We ran DD-RSH-CAM on Ca2SnO4 (I4/mmm) and found that its theoretical band-gap energy is 5.9 eV. Experimentally, Ca2SnO4 (Pbam) has a band gap of 5.05 eV. When the iridium carbide Ir2C (Pnnm) is calculated with DFT (PBEsol), the calculated density is 18.35 g cm⁻³, the mean NN distance is 2.041 Å, the lattice parameter a is 4.682 Å, the b-axis length is 4.819 Å, the cell parameter along the c axis is 3.180 Å and the average of the 3 shortest interatomic distances from the Ir site is 2.086 Å. We ran r2SCAN meta-GGA on Sr2Ir4CuSb3 (P-4m2) (remark: doubtful) and found that its cell parameter along the c axis is 10.97 Å. When TaV7 intermetallic (I4/mmm) is calculated with HSE06 hybrid DFT, the electronic DOS in a window of about ±0.2 eV centered on the Fermi energy is 1.258 states/eV per atom. We ran MEAM (force field) on Mn3Fe2Ni2 (R3m) and found that its lowest zone-centre optic mode frequency (negative when imaginary) is 45.41 cm-1. When WLi8Se3O16 (P2) is calculated with DFT-LDA, the ΔHf is -1.8 eV atom⁻¹. We ran mBJ on the barium bismuth niobium oxide Ba2BiNbO6 (C2/m) and found that its theoretical band-gap energy is 2.7 eV. As measured, Ba2BiNbO6 (double perovskite, R-3) has a band gap of 2.8 eV (film, 300 K, UV-vis-NIR absorption). When RhCo6 intermetallic (C2/m) (+1.5% isotropic strain within the (001) plane) is calculated with TM, the magnetic moment per atom is 1.6 μ_B/atom. We ran HSE06 hybrid DFT on A15 V3Ge ([110], [001] shear strain component = +5.4%) and found that its electronic DOS in a window of about ±0.2 eV centered on the Fermi energy is 0.800 states/eV per atom, its E_strain is 3.900 meV/atom and its shearing stress (τ) is 2.345 GPa. When La2Al2Pb3Ge (P3m1) (+1.6% uniaxial strain along [11-20]) is calculated with HSE06 hybrid DFT, the electronic DOS in a window of about ±0.2 eV centered on the Fermi energy is 0.417 states/eV per atom, the E_strain is 1.435 meV/atom and the longitudinal stress in uniaxial tension (+) or compression (−) is 0.960 GPa. We ran DFT (PBEsol) on La2HfSn2 intermetallic (Immm) and found that its V/N is 29 Å³ per atom. We ran HSE12 on the hafnium tin platinum selenide HfSnPtSe6 (R3) (pressurized to 2 GPa) and found that its theoretical Eg^dir is 2.022 eV. We ran DFT (PBEsol) on Ta4Nb7 intermetallic (P-1) (pressurized to 6 GPa) and found that its theoretical band-gap energy is 0.0 eV. When the barium calcium bismuth fluoride BaCaBiF (P4/nmm) is calculated with PBE0, the theoretical band-gap energy is 2.3 eV. When U2Co3Al (P63/mmc) is calculated with SevenNet-0 (machine-learned potential), the V/N is 15 Å³ per atom. We ran DFT-LDA on RbAgSiH6 (P312) and found that its theoretical band-gap energy is 0.0 eV. When Mg2GdAg (I4/mmm) is calculated with LDA (VWN), the electronic DOS in a window of about ±0.4 eV centered on the Fermi energy is 1.332 states/eV per atom and the maximum local spin moment is 7.063 Bohr magnetons. When GeSi5 (P2/c) (+1% isotropic strain within the (001) plane) is calculated with GFN1-xTB (tight binding), the V/N is 23 Å³ per atom. We ran HSE06 hybrid DFT on Ba5Bi2OSe (P4/mmm) and found that its lattice parameter a is 5.199 Å, its cell parameter along the c axis is 12.62 Å, its calculated density is 5.839 g cm⁻³ and its mean NN distance is 3.138 Å. When BaIrPbO6 (P312) is calculated with SevenNet-l3i5 (machine-learned potential), the elastic constant C44 is 30.74 GPa, the Poisson's ratio νH in the Hill approximation is 0.318, the polycrystalline longitudinal elastic wave velocity vl is 3.941 km/s, the shear sound speed (polycrystalline) is 2.037 km/s and the Debye temperature (elastic) is 263.8 K. When the scandium selenide Sc2Se (P63mc) is calculated with MS-B86bl, the theoretical band-gap energy is 0.0 eV. We ran CAM-B3LYP on the rubidium ytterbium selenide RbYbSe2 (R-3m) (+1% isotropic strain within the (0001) plane) (remark: 4f levels left out) and found that its theoretical Eg^dir is 6.358 eV. We ran PET-OMAD-S (machine-learned potential) on AlIn4NSb4 (R3m) and found that its lowest zone-centre optic mode frequency (negative when imaginary) is 24.79 cm-1. When CoPd2Zn intermetallic (P4mm) (+0.75% isotropic strain within the (001) plane) is calculated with DFT (PBEsol), the electronic DOS in a window of about ±0.2 eV centered on the Fermi energy is 0.806 states/eV per atom, the average band velocity magnitude at EF is 3.037 10⁵ m/s, the spin polarization around the Fermi energy is -53.79 %, the maximum local spin moment is 1.595 Bohr magnetons, the E_MCA (positive: easy axis, negative: easy plane) is 0.108 meV/atom and the magnetocrystalline anisotropy energy density (positive for an easy axis) is 1.317 MJ/m³.